DFT results

When Sc2ZrN (Immm) is calculated with r2SCAN, the reflectance (450 nm) is 45 %, the reflectance (550 nm) is 50 %, the reflectance (633 nm) is 50 % and the reflectance (650 nm) is 50 %.

When rhombohedral Pd3Zn3Si (R-3m) is calculated with r2SCAN, the field gradient Vzz (Pd) is 5.11 ×10²¹ V/m², the field gradient's asymmetry (Pd) is 0.49, the quadrupole coupling size (Pd) is 81.5 MHz, the highest NQR line (Pd) is 23.4 MHz, the field gradient Vzz (Zn) is 6.75 ×10²¹ V/m² and the field gradient's asymmetry (Zn) is 0.48.

We ran r2SCAN on hexagonal MgHfB4 (P6/mmm) and found that its electrons per atom (filled shells, Hf 5d) is 2.9, its band centre from the Fermi level (filled shells, Hf 5d) is -4.06 eV, its electrons per atom (filled shells, B 2p) is 2.7 and its band centre from the Fermi level (filled shells, B 2p) is -4.45 eV.

We ran r²SCAN+rVV10 shifted to the HSE06 gap on trigonal RbInGa2Br8 (P-3) and found that its refractive index at 589 nm (across c) is 1.91 and its refractive index at 589 nm (along c) is 1.96.

When MnRuSi2 (P4/mmm) is calculated with r2SCAN, the plasma frequency is 6.00 eV, the rms Fermi velocity is 6.19 ×10⁵ m/s, the resistivity times mean free path is 9.46 ×10⁻¹⁶ Ω m², the lowest plasma frequency is 5.43 eV, the highest plasma frequency is 6.26 eV and the resistivity times mean free path along best axis is 9.13 ×10⁻¹⁶ Ω m².

We ran r2SCAN on cubic sodium hexafluorotantalate (Fm-3m) and found that its electrons per atom (filled shells, Ta 5d) is 2.0, its band centre from the valence band top (filled shells, Ta 5d) is -2.61 eV, its electrons per atom (filled shells, F 2p) is 5.5 and its band centre from the valence band top (filled shells, F 2p) is -1.19 eV.

We ran r2SCAN on trigonal Ag2Sc2HfS6 (P-31m) and found that its nearest neighbours (Hf–S) is 2.55 Å, its nearest neighbours (Sc–S) is 2.59 Å and its nearest neighbours (Ag–S) is 2.77 Å.

When monoclinic Ca3Ag2Ga4 (C2/m) is calculated with r2SCAN, the colour CIELAB (L*) is 85, the colour CIELAB (a*) is -2, the colour CIELAB (b*) is 5 and the colour CIELAB (C*) is 5.

When orthorhombic BaNiScS3 (Cmcm) is calculated with r2SCAN, the states at the Fermi level per eV per atom of its element (Ba 5d) is 0.032, the states at the Fermi level per eV per atom of its element (Ni 3d) is 0.88, the states at the Fermi level per eV per atom of its element (Sc 3d) is 0.12 and the states at the Fermi level per eV per atom of its element (S 3p) is 0.083.

When tetragonal ScFeRh4Al2 (P4/mmm) is calculated with r2SCAN, the net moment is 0.00 μB/atom.

When tetragonal CrFeNi (I4mm) is calculated with r2SCAN, the volume is 11.9 Å³/atom.

We ran r2SCAN on hexagonal Hf4AuAlN2 (P-6m2) and found that its electrons per atom (filled shells, Hf 5d) is 2.8, its band centre from the Fermi level (filled shells, Hf 5d) is -2.97 eV, its electrons per atom (filled shells, Au 5d) is 9.5, its band centre from the Fermi level (filled shells, Au 5d) is -4.88 eV, its electrons per atom (filled shells, Al 3p) is 2.2 and its band centre from the Fermi level (filled shells, Al 3p) is -2.63 eV.

We ran r2SCAN on Ti5Ga2P2 (Cmce) and found that its permittivity at 633 nm (ε1) is 3.0 and its permittivity at 633 nm (ε2) is 20.

We ran HSE06 on hexagonal cerous oxide and found that its calculated band gap is 2.95 eV. When Ce2O3 (P-3m1) is measured, the band gap is 2.4 eV (optical measurement).

When stishovite (silicon dioxide) is calculated with r2SCAN, the volume is 7.8 Å³/atom. As measured, it has a volume of 7.75 Å³/atom (diffraction).

When orthorhombic Na3Fe2S4 (Pnma) is calculated with r2SCAN, the elastic constant (C11) is 54.6 GPa, the elastic constant (C12) is 11.2 GPa, the elastic constant (C13) is 13.0 GPa, the elastic constant (C22) is 64.9 GPa, the elastic constant (C23) is 15.8 GPa and the elastic constant (C33) is 43.7 GPa.

We ran r2SCAN on Mg6PtAg (R-3m) and found that its plasma frequency is 6.92 eV, its rms Fermi velocity is 10.9 ×10⁵ m/s, its resistivity times mean free path is 11.4 ×10⁻¹⁶ Ω m², its lowest plasma frequency is 6.70 eV, its highest plasma frequency is 7.03 eV and its resistivity times mean free path along best axis is 11.0 ×10⁻¹⁶ Ω m².

We ran r²SCAN+U shifted to the HSE06 gap on triclinic Rb7DyFe6O2(PO4)8 (P-1) and found that its refractive index at 589 nm (at 45° from b) is 1.71, its refractive index at 589 nm (at 58° from b) is 1.73 and its refractive index at 589 nm (at 48° from c) is 1.76.

We ran r2SCAN on orthorhombic Ni2IrSi (Fmmm) and found that its resistivity times mean free path along worst axis is 19.0 ×10⁻¹⁶ Ω m² and its spin polarisation of current is 41 %.

We ran r2SCAN on monoclinic Na3TmY2S6 (C2/m) and found that its hole mass (along a) is 0.79 m_e, its hole mass (along b) is 0.80 m_e and its hole mass (normal to the ab plane) is 2.8 m_e.

When hexagonal TaNb2AlB8 (P6/mmm) is calculated with r2SCAN, the electrons per atom (filled shells, B 2p) is 2.6 and the band centre from the Fermi level (filled shells, B 2p) is -6.16 eV.

When orthorhombic Ba3Mg4Ge4 (Immm) is calculated with r2SCAN, the elastic constant (C11) is 84.2 GPa, the elastic constant (C12) is 30.3 GPa, the elastic constant (C13) is 22.3 GPa, the elastic constant (C22) is 78.5 GPa, the elastic constant (C23) is 12.1 GPa and the elastic constant (C33) is 103 GPa.

When hexagonal cerium tribromide (P63/m) is calculated with r²SCAN+U, the electron density of states mass is 32 m_e, the effective density of conduction states at 300 K is 4.6e+21 per cm³, the distance to the next conduction band of its spin is 0.00 eV, the distance to the conduction bottom of the other spin is 0.89 eV, the hole mass is 29 m_e and the hole density of states mass is 17 m_e.

We ran r2SCAN on monoclinic PtRhF6 (C2) and found that its mean Bader charge (Pt) is 1.70 e, its mean Bader charge (Rh) is 1.71 e and its mean Bader charge (F) is -0.57 e.